Computed values

compound  symmetry  case  method  remark  result  lab value
Cd2MgTe3  P3m1, No. 156  Bi_Te defect (site 3 of 6), 1/18 substitution  BLYP+D3  doubtful: the moment doesn't fit the electron count, so bands are partly filled on this k-mesh  calculated max. energy gap near EF 0.577 eV; calculated highest occupied to lowest unoccupied eigenvalue gap 0.000 eV  -
Ni2SrAs2O8  R-3, No. 148  Cl_O defect (4-fold site), 1/32 substitution  GW (G₀W₀@r²SCAN)  -  calculated max. energy gap near EF 2.217 eV; calculated highest occupied to lowest unoccupied eigenvalue gap 2.217 eV  -
potassium niobate  Pm, No. 6  -  HSE06 hybrid DFT  -  calculated max. energy gap near EF 3.615 eV; calculated highest occupied to lowest unoccupied eigenvalue gap 3.615 eV  -
SnCd3Pb4Se8  Pm, No. 6  V_Se[0] defect (site 5 of 8), simulation box of 32 atoms  EV93  -  calculated max. energy gap near EF 0.566 eV; calculated highest occupied to lowest unoccupied eigenvalue gap 0.566 eV  -
ScK3Cl6  R-3, No. 148  -  evGW0@r²SCAN  -  calculated max. energy gap near EF 8.772 eV; calculated highest occupied to lowest unoccupied eigenvalue gap 8.772 eV  -
Ba2BiNbO6  C2/m  Sb substituting for Bi, 1 in 4  DD-RSH-CAM+SOC  -  calculated max. energy gap near EF 3.519 eV; calculated highest occupied to lowest unoccupied eigenvalue gap 3.519 eV  Ba2BiNbO6 (double perovskite, R-3): band gap = 2.8 eV (film, 300 K, UV-vis-NIR absorption)
FeLa2LiO6  R-3, No. 148  Ti_Li defect, 1/4 substitution  r2SCAN meta-GGA  not the ground state  calculated max. energy gap near EF 0.526 eV; calculated highest occupied to lowest unoccupied eigenvalue gap 0.526 eV  -
CsRbHOCl  Cm  neutral H vacancy, 30-atom cell  HSEsol  doubtful  calculated max. energy gap near EF 3.266 eV  -
GeFCl  P1  neutral Ge interstitial, 36-atom cell  HSE06 hybrid DFT  -  calculated max. energy gap near EF 2.322 eV; calculated highest occupied to lowest unoccupied eigenvalue gap 2.322 eV  -
Sb4SSeTe4  -  V_Te[0] defect (site 1 of 4) in a sheet, simulation box of 20 atoms  HSE06 hybrid DFT  -  calculated max. energy gap near EF 0.340 eV; calculated highest occupied to lowest unoccupied eigenvalue gap 0.340 eV  -
VMgO3  Cmcm, No. 63  Mo_Mg defect, Mo doping level: 16.7%  DD-r²SCANH  doubtful  calculated max. energy gap near EF 2.045 eV  -
chalcopyrite zinc tin phosphide  -  Bi_P defect, Bi doping level: 6.25%  N12  -  calculated max. energy gap near EF 0.577 eV; calculated highest occupied to lowest unoccupied eigenvalue gap 0.577 eV  ZnSnP2 (chalcopyrite, I-42d): band gap = 1.45 eV (300 K, direct, undoped)
NiPt2Ti3Si3  P3m1, No. 156  Ag_Pt defect (site 1 of 2), 1/8 substitution  HSE06 hybrid DFT  -  calculated max. energy gap near EF 1.115 eV; calculated highest occupied to lowest unoccupied eigenvalue gap 0.000 eV  -
InNaSeTe  Cc, No. 9  V_Te[0] defect, simulation box of 32 atoms  DD-RSH-CAM  -  calculated max. energy gap near EF 2.766 eV; calculated highest occupied to lowest unoccupied eigenvalue gap 2.766 eV  -
WZn2MgO6  R3, No. 146  Al_Zn defect (3-fold site), 1/8 substitution  vdW-DF2  -  calculated max. energy gap near EF 2.730 eV; calculated highest occupied to lowest unoccupied eigenvalue gap 0.000 eV  -
CsSbCl6  R-3  neutral Cl vacancy, 32-atom cell  HSE06 hybrid DFT  -  calculated max. energy gap near EF 1.917 eV; calculated highest occupied to lowest unoccupied eigenvalue gap 1.276 eV; net μ_spin per cell 1 μB; highest spin magnetic moment among all atomic sites 0.270 μB  -
SrBaGeO4  P21/m, No. 11  V_O[0] defect (site 3 of 3), simulation box of 28 atoms  DFT (PBEsol)  -  calculated max. energy gap near EF 2.860 eV; calculated highest occupied to lowest unoccupied eigenvalue gap 2.860 eV  -
ZnSr2BaF8  P2/m, No. 10  V_F[0] defect (3-fold site), simulation box of 36 atoms  HSEsol  -  calculated max. energy gap near EF 4.828 eV; calculated highest occupied to lowest unoccupied eigenvalue gap 1.529 eV; net μ_spin per cell 1 μB; highest spin magnetic moment among all atomic sites 0.163 μB  -
MgZn2O3  Cc  F substituting for O (site 1 of 3), 1 in 18  vdW-DF2  -  calculated max. energy gap near EF 1.750 eV; calculated highest occupied to lowest unoccupied eigenvalue gap 0.000 eV  MgZn2O3 (alloy, P63mc): band gap = 3.99 eV (film, optical transmission)
chalcopyrite AGSe  -  Al_Ga defect, 1/8 substitution  mBEEF  -  calculated max. energy gap near EF 1.008 eV; calculated highest occupied to lowest unoccupied eigenvalue gap 1.008 eV  undoped AgGaSe2 (I-42d): band gap = 1.83 eV
NaRbTeBr6  P312, No. 149  -  WC  -  calculated max. energy gap near EF 2.689 eV; calculated highest occupied to lowest unoccupied eigenvalue gap 2.689 eV  -
GeBi4Te7  P-3m1, No. 164  Li_Bi defect (site 2 of 2), 1/12 substitution  BEEF-vdW  -  calculated max. energy gap near EF 0.616 eV; calculated highest occupied to lowest unoccupied eigenvalue gap 0.000 eV  undoped GeBi4Te7 (P-3m1): band gap = 0.21 eV (powder, temperature dependence of resistivity in the intrinsic region)
Pb6S2Se3Te  C2/m, No. 12  P_S defect, P doping level: 25%  HSE06 hybrid DFT  -  calculated max. energy gap near EF 0.696 eV; calculated highest occupied to lowest unoccupied eigenvalue gap 0.000 eV  -
Cu2SrGeS4  P3221, No. 154  Sr_i[0] defect, simulation box of 24 atoms  DFT (PBEsol)  -  calculated max. energy gap near EF 0.850 eV; calculated highest occupied to lowest unoccupied eigenvalue gap 0.850 eV  undoped Cu2SrGeS4 (trigonal): band gap = 2.8 eV